{"formula": "Sc6O", "sg": "P-31m, trigonal", "case": "uniaxial strain ∥ [0001]: -1.5%", "xc": "PBEsol", "V/N [Å^3/atom]": 20}
{"formula": "AuCsS2", "sg": "P4/mbm, tetragonal", "xc": "HSE06", "computed Eg^dir [eV]": 2.488}
{"formula": "Ga2AgLiSe4", "sg": "I-42m, tetragonal", "xc": "r2SCAN", "V/N [Å^3/atom]": 24}
{"formula": "Y4Zr", "sg": "I4/m", "xc": "r2SCAN", "V/N [Å^3/atom]": 31}
{"formula": "CuAg2Mo2", "sg": "I4mm, tetragonal", "xc": "HSE06", "remark": "without LO-TO splitting", "highest Γ-point phonon frequency [cm^-1]": 220}
{"formula": "PbCl2", "sg": "P21/m, monoclinic", "case": "under biaxial strain of +1.5% in the (100) plane, other dimensions fixed", "xc": "r2SCAN", "remark": "without LO-TO splitting", "highest Γ-point phonon frequency [cm^-1]": 187}
{"formula": "Ag2ZnGeS2Se2", "sg": "Fmm2", "xc": "r2SCAN", "formation enthalpy [eV per atom]": -0.4}
{"formula": "In4GaAs3Sb2", "sg": "R3m, rhombohedral", "xc": "PBEsol", "formation enthalpy [eV per atom]": -0.1}
{"formula": "CuPtY2", "sg": "Amm2, orthorhombic", "xc": "PBEsol", "near-Fermi-level density of states (DOS, window half-width ≈ 0.2 eV) [states/eV per atom]": 0.635, "Fermi velocity averaged over the Fermi surface [10⁵ m/s]": 4.185, "Hill shear modulus [GPa]": 30.31, "Young's modulus (Voigt–Reuss–Hill average) [GPa]": 82.06, "Drude plasma energy ħω_p averaged over directions [eV]": 3.999, "product of resistivity and electron mean free path, averaged over directions [10⁻¹⁶ Ω m²]": 15.40}
{"formula": "NbWHfC3", "sg": "P3m1", "xc": "PET-MAD-S 1.6 (machine-learned potential)", "remark": "without LO-TO splitting", "highest Γ-point phonon frequency [cm^-1]": 721}
{"formula": "wurtzite-stannite Cu2MgSiSe4", "case": "uniaxial strain ∥ [010]: -1.2%", "xc": "HISS+SOC", "computed Eg^dir [eV]": 2.583}
{"formula": "KRb2CsH4", "sg": "P4/mmm, tetragonal", "case": "under biaxial strain of -4.5% in the (001) plane, other dimensions fixed", "xc": "PBEsol", "strain energy [meV per atom]": 12.63, "avg. in-plane stress (+ = tension) [GPa]": -1.909}
{"formula": "AuNi", "sg": "P4/nmm, tetragonal", "case": "at 4 GPa", "xc": "PBEsol", "V/N [Å^3/atom]": 13}
{"formula": "SiC", "sg": "P42/mnm, tetragonal", "case": "-3% [100] uniaxial strain, lateral dimensions fixed", "experiment": "unstrained SiC (3C, F-43m): smallest direct gap 5.8 eV (X5v-X1c critical point transition, assigned with band calculation, reflectivity)", "xc": "LDA", "computed Eg^dir [eV]": 2.443}
{"formula": "Ir2AgAuSn8", "sg": "I4/mmm", "case": "+6.75% shear strain between [001] and [100]", "xc": "r2SCAN", "remark": "without LO-TO splitting", "highest Γ-point phonon frequency [cm^-1]": 169}
{"formula": "In5NP2As2", "sg": "R3m, rhombohedral", "case": "-1.6% equibiaxial strain in (0001)", "xc": "r2SCAN", "computed band gap [eV]": 0.0}
{"formula": "AgZrPd2", "sg": "P4/mmm", "xc": "LDA+SOC", "near-Fermi-level density of states (DOS, window half-width ≈ 0.2 eV) [states/eV per atom]": 0.370, "Fermi velocity averaged over the Fermi surface [10⁵ m/s]": 5.409}
{"formula": "AlTlMgSeTe3", "sg": "P1, triclinic", "xc": "r²SCAN+D3(BJ)-ATM", "computed Eg^dir [eV]": 1.041}
{"formula": "Al4PtCuTa4", "sg": "Amm2, orthorhombic", "xc": "mBEEF", "near-Fermi-level density of states (DOS, window half-width ≈ 0.2 eV) [states/eV per atom]": 0.516}
{"formula": "K2Cs2OAt2", "sg": "I4/mmm, tetragonal", "xc": "HSE06", "formation enthalpy [eV per atom]": -1.5}
{"formula": "NaRbS", "sg": "P4/nmm, tetragonal", "xc": "r2SCAN", "Γ-point frequency of the computational cell's topmost phonon branch [cm^-1]": 231.9}
{"formula": "Al3BNP3", "sg": "Cm", "case": "at 4 GPa", "xc": "PBEsol", "remark": "without LO-TO splitting", "highest Γ-point phonon frequency [cm^-1]": 751}
{"formula": "IrCsRb2O6", "sg": "Fm-3m, cubic", "xc": "r2SCAN", "remark": "doubtful", "harmonic average of the effective mass of holes over crystal directions [mₑ]": 7.645}
{"formula": "Pt3SeS3Te2", "sg": "P3m1, trigonal", "case": "-1.2% equibiaxial strain in (0001)", "xc": "r²SCAN+D3(BJ)", "near-Fermi-level density of states (DOS, window half-width ≈ 0.2 eV) [states/eV per atom]": 0.252, "strain energy [meV per atom]": 2.948, "avg. in-plane stress (+ = tension) [GPa]": -1.982}
{"formula": "LiS", "sg": "P-1, triclinic", "xc": "PBEsol", "lowest zone-centre optic mode frequency (negative when imaginary) [cm^-1]": 173.0, "lattice thermal conductivity (κxx + κyy + κzz)/3 at 300 K [W/(m·K)]": 5.111, "average κL at 300 K (isotopically pure) [W/(m·K)]": 5.146}
{"formula": "NbSb", "sg": "P213", "xc": "LDA", "near-Fermi-level density of states (DOS, window half-width ≈ 0.2 eV) [states/eV per atom]": 0.829}
{"formula": "Cu2BaO2", "sg": "I41/amd, tetragonal", "case": "at 3 GPa", "experiment": "Cu2BaO2 (I41/amd) at ambient pressure: volume 16.48 Å³/atom (diffraction)", "xc": "WC", "V/N [Å^3/atom]": 15}
{"formula": "In4Al2NSbAs4", "sg": "Pm", "case": "+1% uniaxial strain along [100]", "xc": "PBEsol", "remark": "without LO-TO splitting", "highest Γ-point phonon frequency [cm^-1]": 485}
{"formula": "W6TiHf", "sg": "Cmmm, orthorhombic", "xc": "MACE-MPA-0 (machine-learned potential)", "lowest zone-centre optic mode frequency (negative when imaginary) [cm^-1]": 123.7}
{"formula": "B2PAs", "sg": "P-4m2, tetragonal", "case": "uniaxial strain ∥ [100]: -1.2%", "xc": "DSH", "computed band gap [eV]": 1.7}
{"formula": "BeAg2GeTe4", "sg": "I-42m", "xc": "rVV10", "near-Fermi-level density of states (DOS, window half-width ≈ 0.4 eV) [states/eV per atom]": 0.345}
{"formula": "CuPt2Y", "sg": "P4/mmm, tetragonal", "xc": "PET-OMat-S (machine-learned potential)", "lowest zone-centre optic mode frequency (negative when imaginary) [cm^-1]": 103.0}